{"compound": "Ni2CuSn", "space_group": "F-43m", "system": "at 6 GPa", "experiment": "Ni2CuSn (Fm-3m) at ambient pressure: volume = 13.05 Å³/atom (diffraction)", "method": "MACE-MPA-0 (machine-learned potential)", "cell volume per atom [Å³/atom]": 12.9}
{"compound": "L12 Ni3Pt", "system": "2 GPa", "method": "DFT-PBE", "mean density of states in a window of roughly ±0.2 eV centred on EF [states/eV per atom]": 1.567, "degree of spin polarisation around EF [%]": -69.37, "maximum local spin moment [Bohr magnetons]": 0.721}